{"formula": "MnPtNi6", "sg": "Fm-3m", "case": "+0.75% uniaxial strain along [001]", "xc": "PBEsol", "volume [Å³/atom]": 11.3}
{"formula": "monoclinic Ta2TiVC4", "sg": "C2/m, monoclinic", "case": "-2% uniaxial strain along [010]", "xc": "PBEsol", "calculated band gap [eV]": 0.00}
{"formula": "hexagonal Pb2Hf2P3Cl3", "sg": "P-6m2, hexagonal", "xc": "PET-MAD-S 1.6 (machine-learned potential)", "energy of formation [eV/atom]": -0.75}
{"formula": "CoNi3Si8", "sg": "Pmmm", "case": "+1% biaxial strain in the (001) plane", "xc": "vdW-DF2", "density of states within about 0.4 eV of the Fermi level [states/eV per atom]": 0.222}
{"formula": "monoclinic ZrPt7Si8", "sg": "Pm, monoclinic", "xc": "PBEsol", "density of states within about 0.4 eV of the Fermi level [states/eV per atom]": 0.340}
{"formula": "CuGaBr4", "sg": "P2/m", "xc": "r2SCAN+D3(BJ)", "remark": "doubtful", "hole mass (harmonic mean over directions) [m_e]": 1.561}
{"formula": "berlinite AlPO4", "sg": "P3121", "case": "+2% biaxial strain in the (0001) plane, other dimensions held", "xc": "PBE", "mean distance to the nearest neighbour [Å]": 1.585, "shortest distance from P to its first shell of neighbours [Å]": 1.549, "longest distance from P to its first shell of neighbours [Å]": 1.550}
{"formula": "Pb2ZrTiO6", "sg": "P4/mmm", "xc": "PBE", "remark": "without LO-TO splitting", "top optical phonon [cm-1]": 708}
{"formula": "trigonal C5Si7", "sg": "P3m1, trigonal", "case": "+3.6% shear strain between [1-100] and [0001]", "xc": "PBEsol", "mean distance to the nearest neighbour [Å]": 1.851, "shortest distance from Si to its first shell of neighbours [Å]": 1.881, "longest distance from Si to its first shell of neighbours [Å]": 1.936}
{"formula": "spinel MgSc2S4", "xc": "PBEsol", "volume [Å³/atom]": 21.2, "experiment": "volume = 21.43 Å³/atom (diffraction)"}
{"formula": "orthorhombic AlMoPt2", "sg": "Pmm2, orthorhombic", "xc": "MACE-MPA-0 (machine-learned potential)", "lowest optical phonon at the zone centre (negative if imaginary) [cm⁻¹]": 56.38}
{"formula": "tetragonal Pb2TiTaO6", "sg": "P4/mmm, tetragonal", "xc": "PBE", "remark": "without LO-TO splitting", "top optical phonon [cm-1]": 616}
{"formula": "trigonal RuPtNiSi6", "sg": "P3m1, trigonal", "xc": "vdW-DF-C09", "density of states within about 0.2 eV of the Fermi level [states/eV per atom]": 0.260}
{"formula": "wurtzite InN", "sg": "P63mc", "xc": "PBE", "shear modulus (Hill average) [GPa]": 53.19, "Young's modulus (Hill average) [GPa]": 139.2, "elastic constant C11 [GPa]": 199.7, "elastic constant C12 [GPa]": 92.55, "elastic constant C13 [GPa]": 75.35, "elastic constant C33 [GPa]": 205.6, "experiment": "C12 = 104 GPa (298 K); InN (P63mc): C11 = 225 GPa (film, grazing-incidence inelastic x-ray scattering), C13 = 108 GPa (film, grazing-incidence inelastic x-ray scattering), C33 = 265 GPa (film, grazing-incidence inelastic x-ray scattering)"}
{"formula": "monoclinic ordered PtNiSi0.5Ge1.5", "sg": "Pm, monoclinic", "xc": "PBE", "energy of formation [eV/atom]": -0.40}
{"formula": "tetragonal HfTiCoSi2", "sg": "I-4m2, tetragonal", "xc": "PET-OMat-S (machine-learned potential)", "shear modulus (Hill average) [GPa]": 50.02, "Young's modulus (Hill average) [GPa]": 135.8, "elastic constant C11 [GPa]": 198.5, "elastic constant C12 [GPa]": 141.8, "elastic constant C13 [GPa]": 123.2, "elastic constant C33 [GPa]": 260.8}
{"formula": "CuC2N2Se2", "case": "two-dimensional (2D) nanosheet, on the lattice of CuC2N2S2", "xc": "LDA", "calculated band gap [eV]": 0.00}
{"formula": "hexagonal SrIn2P2", "sg": "P6_3/mmc, hexagonal", "case": "-1.5% uniaxial strain along [0001]", "xc": "PBEsol", "lattice constant a [Å]": 4.107, "lattice constant c [Å]": 17.48, "density [g/cm³]": 4.932, "mean distance to the nearest neighbour [Å]": 2.700, "shortest distance from Sr to its first shell of neighbours [Å]": 3.029, "longest distance from Sr to its first shell of neighbours [Å]": 3.029, "experiment": "unstrained SrIn2P2 (P63/mmc): a = 4.095, c = 17.812 Å (90 K, diffraction)"}
{"formula": "monoclinic ordered CdS0.5Se0.375Te0.125", "sg": "Pm, monoclinic", "case": "-1% uniaxial strain along [001]", "xc": "PBE", "remark": "doubtful: the gap is so narrow that the bands may be inverted", "mean electron mass [m_e]": 0.07}
{"formula": "trigonal TaSi2C3", "sg": "P3m1, trigonal", "xc": "PBE", "volume [Å³/atom]": 11.8}
{"formula": "trigonal ordered CrS0.5Se0.5", "sg": "P3m1, trigonal", "case": "on the lattice of Mn2SSe", "xc": "WC", "net moment [μB/atom]": 2.00}
{"formula": "orthorhombic CrTeMoO9", "sg": "Amm2, orthorhombic", "xc": "MACE-MPA-0 (machine-learned potential)", "lowest optical phonon at the zone centre (negative if imaginary) [cm⁻¹]": -432.0}
{"formula": "orthorhombic Ga2AlPAs2", "sg": "Imm2, orthorhombic", "case": "+0.5% biaxial strain in the (001) plane", "xc": "PBE", "longest distance from P to its first shell of neighbours [Å]": 2.409, "strain normal to the (001) plane [%]": -0.439}
{"formula": "rhombohedral CuLaO2", "sg": "R-3m, rhombohedral", "xc": "PBEsol", "volume [Å³/atom]": 13.2}
{"formula": "2H-Si0.5Ge0.5", "case": "-2% uniaxial strain along [1-100]", "xc": "r2SCAN", "volume [Å³/atom]": 21.0}
{"formula": "rock-salt CsCl", "sg": "Fm-3m, cubic", "case": "on the lattice of CsBr", "xc": "PBEsol", "remark": "without LO-TO splitting", "top optical phonon [cm-1]": 65, "experiment": "CsCl (Pm-3m): highest zone-centre phonon = 101 cm⁻¹ (film, far-infrared transmission)"}
{"formula": "Li7Ni9Sb8", "sg": "Fm-3m", "xc": "PBE", "volume [Å³/atom]": 16.1}
{"formula": "hexagonal Pd2PtNiGe2", "sg": "P-6m2, hexagonal", "xc": "r2SCAN", "remark": "doubtful: it includes the strain energy of another functional's geometry", "energy of formation [eV/atom]": -0.30}
{"formula": "orthorhombic IrPtSi2", "sg": "Pmm2, orthorhombic", "xc": "r2SCAN", "density of states within about 0.2 eV of the Fermi level [states/eV per atom]": 0.332, "mean Fermi velocity [10⁵ m/s]": 5.626}
{"formula": "BC8 Ge", "case": "at 2.5 GPa", "xc": "PBE", "volume [Å³/atom]": 21.1, "experiment": "Ge (Fd-3m) at ambient pressure: volume = 22.63 Å³/atom (298 K, diffraction)"}
{"formula": "tetragonal ordered Ba0.5Ca0.5PbO3", "sg": "P4/mmm, tetragonal", "xc": "LDA", "volume [Å³/atom]": 14.7}
{"formula": "CoFe", "sg": "Cmm2", "xc": "r2SCAN", "density of states at the Fermi level [states/eV per atom]": 0.619, "spin polarisation near the Fermi level [%]": -61.71, "largest spin moment on one atom [μB]": 2.773, "experiment": "CoFe (Pm-3m): ordered moment = 2.8 μB (for Fe, ordered alloy, approximate, neutron diffraction and magnetization)"}